Calculated properties

We ran GGA-PBE on Hf2W5N7 (space group C2/m) and found that its density is 15.14 g/cm³, its mean distance to the nearest neighbour is 2.178 Å, its lattice constant a is 10.41 Å, its lattice constant b is 3.082 Å, its lattice constant c is 9.447 Å and its β of the conventional cell is 95.91 °.

Measurements on unstrained HfGeO4 (I41/a) find a volume of 10.34 Å³/atom (diffraction). When hafnium germanate (HfGeO4) (space group I41/a) (+1.5% uniaxial strain along [110]) is calculated with r²SCAN, the volume is 10.4 Å³/atom.